formula  space group  system  theory  remark  result  experiment
BaBi4O6Br2  I4/mmm  -  r2SCAN  doubtful: it includes the strain energy of another functional's geometry  formation energy from the elements -1.51 eV/atom  -
Al3B4P5As2  Imm2  -  AM05  doubtful: it includes the strain energy of another functional's geometry  formation energy from the elements -0.21 eV/atom  -
LuAu2  P6/mmm  [0001] axis strained uniaxially by +3.6%  OFR2  doubtful  strain energy 6.921 meV per atom  -
Pt2ZnSi  P21/m  -  MACE-MPA-0 (machine-learned potential)  -  formation energy from the elements -0.62 eV/atom  -
monoclinic ZrO2  -  [001] axis strained uniaxially by -4.5%  rev-vdW-DF2  -  calculated VBM–CBM gap 3.97 eV  unstrained ZrO2 (monoclinic, P21/c): band gap = 5.83 eV (direct)
Sr3In3Ge2NbO14  P321  -  r²SCAN0  -  calculated VBM–CBM gap 5.51 eV  -
ordered CaSe0.1S0.1Te0.8  C222  -  PBEsol  -  calculated VBM–CBM gap 2.29 eV  -
Co6Rh  C2/m  -  r2SCAN  -  formation energy from the elements 0.00 eV/atom  -
In2Si2O7  C2/m  -1.6% uniaxial strain along [001]  PET-OMAD-S (machine-learned potential)  -  mean atomic volume 12.0 Å³ per atom  unstrained In2Si2O7 (C2/m): volume = 11.89 Å³/atom (300 K, diffraction)
Cu2MnSiS3Se  Cm  -  PBEsol  -  mean atomic volume 18.5 Å³ per atom  -
TaNbAsN  Cm  -  PET-MAD-S 1.6 (machine-learned potential)  without LO-TO splitting  top zone-centre optical mode 512 cm^-1  -
CaCoS2O8  C2/m  spiral magnetic structure, 120° turn angle  PBEsol  -  mean NN distance 1.595 Å  -
Ba3NiO4  R-3c  +1% equibiaxial strain in (0001)  HSE06  -  calculated VBM–CBM gap 3.44 eV  -
Ba2IrCuIn4  Amm2  -  PET-MAD-S 1.6 (machine-learned potential)  -  Voigt–Reuss–Hill shear modulus 23.37 GPa; VRH Young's modulus 59.69 GPa; ν_VRH 0.277; speed of sound (longitudinal, polycrystalline) 3.127 km s⁻¹; transverse elastic wave velocity in the polycrystal 1.736 km s⁻¹; elastic-constant Debye temperature TD 193.1 K  -
wolframite-type GaTaO4  P2/c  -  HSE06  -  length of lattice vector a 4.599 Å; cell length b 5.580 Å; c-axis length 4.968 Å; volumetric mass density 8.198 g/cm^3; mean NN distance 1.929 Å  a = 4.593, b = 5.569, c = 4.965 Å (298 K, synchrotron powder XRD, on the paper's own axes)
VFePd4  Cmmm  on the lattice of NbFePd4  r2SCAN  doubtful  average DOS within approximately ±0.4 eV of the Fermi level 0.659 states/eV per atom; largest single-site spin moment (m_max) 3.269 μ_B  -